compound, symmetry, case, measured, method, remark, result
K2NaCrH6, Fm-3m, -, -, HSE, -, magnetic moment per atom 0.3 μB/atom
Ta4PtNi, P4/mcc, -, -, PET-OMat-S (machine-learned potential), -, compression modulus 219 GPa
W3Se2Te4, P-6m2, -, -, HSEsol, -, calculated widest DOS gap near the Fermi level EF 0.645 eV; calculated electronic gap between occupied and empty levels 0.645 eV
Al2SSe2, I41md, "neutral vacant sulfur site (Va_S), 30 atoms/cell", -, mTASK, -, calculated widest DOS gap near the Fermi level EF 2.612 eV; calculated electronic gap between occupied and empty levels 2.612 eV
MnNi5Zn6(0 0 1) surface, Immm, 11.3 Å thin film, -, HISS, -, magnetic moment per atom 0.3 μB/atom
YV2Al4(1 0 1) surface, I4/mmm, 4.1 Å thin film, -, SOGGA, -, calculated band-gap energy 0.0 eV
MnCoAlB2, Amm2, -, -, HSE, doubtful: it includes the strain energy of another functional's geometry, ΔEf 0.1 eV per atom
FrZnAs(11-20) surface, P-6m2, 8.5 Å thin film, -, GGA-PBEsol, -, calculated smallest direct gap 1.072 eV
In3Ga3SSe5, Cm, "two-dimensional structure, 2 monolayers", -, r²SCAN+D3(BJ), -, energy of cleavage 0.3 J/m2
MgSc5N6(0 1 0) surface, C2/m, 4.7 Å thin film, -, HISS, doubtful: it includes the strain energy of another functional's geometry, surface energy 3.4 J/m2
ZrN, P-62m, -, ZrN (Fm-3m): volume = 11.99 Å³/atom (diffraction), r²SCAN, -, volume per atom 13 A^3/atom
Cs2LuAgCl6, Fm-3m, "neutral vacant lutetium site (Va_Lu), 40-atom supercell, referenced to the pure elements", -, optB88-vdW, doubtful: it includes the strain energy of another functional's geometry, defect formation energy 9.7 eV
CuNi3Sn2Sb, Cm, "(010) surface, 9.9 Å film", -, HSE, doubtful: it includes the strain energy of another functional's geometry, surface energy 1.3 J/m2
Ca3Hg2As4, C2/m, -, -, vdW-DF3-opt1, doubtful: it includes the strain energy of another functional's geometry, ΔEf -0.8 eV per atom
Fe9O10, P-1, "neutral Fe interstitial, 38-atom cell", -, GGA-PBEsol, not the ground state, electronic DOS in a window of about ±0.4 eV centered on the Fermi energy 0.676 states/eV per atom; spin polarization P close to the Fermi level -54.96 %; net spin magnetic moment per cell 77.68 Bohr magnetons; maximum local spin moment 3.572 Bohr magnetons
Ti2NbPd8(0 0 1) surface, C2/m, 12.0 Å thin film, -, optB88-vdW, -, electronic DOS in a window of about ±0.2 eV centered on the Fermi energy 0.633 states/eV per atom
ordered Mg0.4Zn0.6S0.8Se0.2, Cm, -, -, HISS+SOC, -, me* 0.22 m_e
CoPtSe4, P2/m, "two-dimensional structure, 2 monolayers", -, rVV10, -, energy of cleavage 0.8 J/m2
CaCuSb, P63/mmc, "neutral Sb vacancy, 24-atom cell", -, r²SCAN, -, mean outward NN displacement Δr around the defect -0.045 Å; largest host-atom relaxation distance 0.055 Å
ordered In0.4Ga0.6As0.4Sb0.6(1 0 0) surface, Imm2, 6.5 Å thin film, -, HSE, doubtful: it includes the strain energy of another functional's geometry, surface energy 0.5 J/m2
theta-manganese mononitride, -, "cadmium dopant on a manganese site (Cd_Mn), 1 in every 16 substituted", -, HSE, -, energy of substitution 2.9 eV
Ru6CoAg, P4/mmm, "Pd substituting for Co, 1 in 4", -, PET-OMat-S (machine-learned potential), -, energy of substitution 0.4 eV
Ag3AuSe2(10-10) surface, R32, 4.2 Å thin film, -, GGA-PBEsol, -, conduction band minimum below the vacuum level 4.0 eV
Li7TaO6, R3, "germanium dopant on a lithium site (Ge_Li) (site 1 of 3), 1 in every 14 substituted", -, WC, -, net spin magnetic moment per cell 1 Bohr magnetons; maximum local spin moment 0.631 Bohr magnetons